Simulation summary

Task: estimate the r²SCAN result for Ag8 Al4 Na1 in I4/mmm, tetragonal.
Answer: mean atomic volume 18 Å³ per atom

Task: estimate the r²SCAN result for Fe1 O6 Ta2 in P42/mnm, tetragonal.
Answer: mean atomic volume 12 Å³ per atom
Experimentally, it has a volume of 11.52 Å³/atom (diffraction).

Q: What does r²SCAN give for B2 Ir2 Mg1 in Fddd, orthorhombic?
A: The mean atomic volume is 14 Å³ per atom.

Q: What does r2SCAN+rVV10 give for Ag1 In1 Mg2 Se4 in Cm, monoclinic?
A: The mean atomic volume is 27 Å³ per atom.

Task: estimate the r2SCAN+rVV10 result for Sc2MgHf in Pmm2.
Answer: mean atomic volume 23 Å³ per atom

Task: estimate the HSE06+D3 result for Be1 Hg3 Te4 in P-43m, cubic.
Answer: mean atomic volume 30 Å³ per atom

Task: estimate the r2SCAN+rVV10 result for Li5AlCl8 in Cmmm.
Answer: mean atomic volume 18 Å³ per atom

Task: estimate the HSE result for Ag1 Ba1 S3 Tb1 in C2/m, monoclinic.
Answer: mean atomic volume 25 Å³ per atom

Task: estimate the r2SCANh result for Bi8 O28 Sc1 Ta4 Y3 in P2/m, monoclinic.
Answer: mean atomic volume 14 Å³ per atom

Task: estimate the r²SCAN result for Ba5Nb2O10 in Cmc21.
Answer: mean atomic volume 17 Å³ per atom

Task: estimate the r2SCAN+rVV10 result for Ga1 La1 in C2/m, monoclinic.
Answer: mean atomic volume 26 Å³ per atom

Q: What does r2SCAN+U give for Ce4 F24 Na4 Rb7 Sn1 in P1, triclinic?
A: The mean atomic volume is 18 Å³ per atom.

Task: estimate the HSE result for Ba1 O3 Sn1 in R-3, rhombohedral.
Answer: mean atomic volume 16 Å³ per atom
When Ba1 O3 Sn1 (Pm-3m) is measured, the volume is 13.87 Å³/atom (diffraction).

Task: estimate the r²SCAN result for Sr4NiRe2O12 in R-3m.
Answer: mean atomic volume 12 Å³ per atom
Experimentally, it has a volume of 12.41 Å³/atom (diffraction).

Q: What does r²SCAN give for Nb2SnC MAX phase?
A: The mean atomic volume is 16 Å³ per atom.

Q: What does r2SCAN+rVV10 give for Mg3 N3 O1 P1 in Pmn21, orthorhombic?
A: The mean atomic volume is 11 Å³ per atom.

Q: What does r²SCAN give for Nb5 S8 in P63/mmc, hexagonal?
A: The mean atomic volume is 19 Å³ per atom.

Q: What does r²SCAN give for Sb3 Sn1 Ti12 in Pmmm, orthorhombic?
A: The mean atomic volume is 18 Å³ per atom.

Task: estimate the r²SCAN result for Ge6 Mo1 Ti2 in C222, orthorhombic.
Answer: mean atomic volume 15 Å³ per atom

Task: estimate the r2SCANh result for Al1 N27 Sc18 Y8 in P3m1, trigonal.
Answer: mean atomic volume 12 Å³ per atom

Task: estimate the r²SCAN result for Cs3 F6 La1 in C2/m, monoclinic.
Answer: mean atomic volume 26 Å³ per atom

Task: estimate the r²SCAN result for Y3 Zn8 in Immm, orthorhombic.
Answer: mean atomic volume 19 Å³ per atom

Task: estimate the r2SCAN+rVV10 result for ordered Hg0.5Zn0.5GeSb2 in I-4, tetragonal.
Answer: mean atomic volume 29 Å³ per atom

Q: What does HSEsol give for Be1 Br32 Cd7 In16 in C2/m, monoclinic?
A: The mean atomic volume is 31 Å³ per atom.

Task: estimate the r²SCAN result for B10 Ba4 Cl1 F2 Na1 O18 in P21/c, monoclinic.
Answer: mean atomic volume 12 Å³ per atom
In experiments on B10 Ba4 Cl1 F2 Na1 O18 (P21/c), the volume is 12.23 Å³/atom (296 K, diffraction).

Q: What does r²SCAN give for Fe13 Ge3 in Pm-3m, cubic?
A: The mean atomic volume is 12 Å³ per atom.

Task: estimate the r²SCAN result for La1 Se8 Zr4 in R-3m, rhombohedral.
Answer: mean atomic volume 27 Å³ per atom

Q: What does HSE give for O32 Sr3 V12 Zn1 in Cm, monoclinic?
A: The mean atomic volume is 14 Å³ per atom.

Q: What does r²SCAN give for Ba1 O9 Sn3 Sr2 in C2, monoclinic?
A: The mean atomic volume is 14 Å³ per atom.

Q: What does rev-vdW-DF2 give for In1 P1 Sr1 in P4/nmm, tetragonal?
A: The mean atomic volume is 29 Å³ per atom.

Q: What does r²SCAN give for Hf4 N4 Zr1 in C2/m, monoclinic?
A: The mean atomic volume is 13 Å³ per atom.

Q: What does r²SCAN give for Au2 Cu9 Ge1 in P4/mmm, tetragonal?
A: The mean atomic volume is 13 Å³ per atom.